BaZnAs2O7 (P21/c): calculated and measured properties

### Volume
| source | value | notes |
|---|---|---|
| r2SCAN | 14.67 Å³/atom | calculated |
| measured | 14.57 Å³/atom | 293 K, diffraction |